GGA-PBE predicts that beta-brass (CuZn) (space group Pm-3m) has a unit cell dimension a of 2.968 angstrom, a D_calc of 8.189 g/cm³, an average nearest-neighbour interatomic distance of 2.570 angstrom and an avg. distance from Cu to its 8 NNs of 2.570 angstrom. Experimentally, it has a = 2.946 Å (CsCl type) and a density of 8.32 g/cm³ (zhanghengite, calculated from X-ray cell). PW91 gives the (110) surface of cubic Li2MgTl (space group Fm-3m, cubic) (9.4 Å thick film) a D(E) averaged from about 0.2 eV below to about 0.2 eV above EF of 0.405 states/eV per atom. r²SCAN+SOC gives the (11-20) surface of trigonal PbSiGe2 (space group P3m1, trigonal) (10.6 Å thick film) (remark: doubtful: it includes the strain energy of another functional's geometry) a surface energy of 0.8 J m-2. PBEsol+SOC gives the (111) surface of Mo (space group Im-3m) (7.3 Å film) a D(E) averaged from about 0.2 eV below to about 0.2 eV above EF of 1.000 states/eV per atom. r2SCAN meta-GGA gives a C dopant on a Si site (C_Si) (next to 1 Co, 6 Ni and 6 Si) in rhombohedral CoNi3Si4 (space group R3, rhombohedral) (1 of 16 replaced) a ΔE_sub of 3.9 eV. GGA-PBEsol predicts that the (11-20) surface of hexagonal zinc monosulfide (11.3 Å thick film) has a surface energy of 0.5 J m-2. GGA-PBEsol gives the (010) surface of monoclinic AlIn5As6 (space group Cm, monoclinic) (6.4 Å thick film) an electron affinity of 4.6 eV. PBE+rVV10L predicts that a two-dimensional structure of monoclinic germanium monophosphide (space group C2/m, monoclinic) (layer count 1) (remark: doubtful: the result may owe much to the strain of another method's geometry) has an IP of 5.5 eV. r²SCAN+D3(BJ) predicts that monoclinic ordered GaTe0.75S0.25 (space group Cm, monoclinic) has an atomic volume of 28 Å3/atom. GGA-PBE predicts that the (11-20) surface of ZrMoN2 (space group P-6m2) (4.5 Å film) has a surface energy of 1.5 J m-2. HSE06@PBE gives a two-dimensional structure of tellurite (tellurium(IV) oxide) (2-layer) an electron affinity of 3.2 eV. GGA-PBE predicts that the (110) surface of indium monophosphide (8.3 Å thick film) has an IP of 5.2 eV. Experiment gives it an ionisation energy of 5.69 eV ((110) face, photoelectric threshold).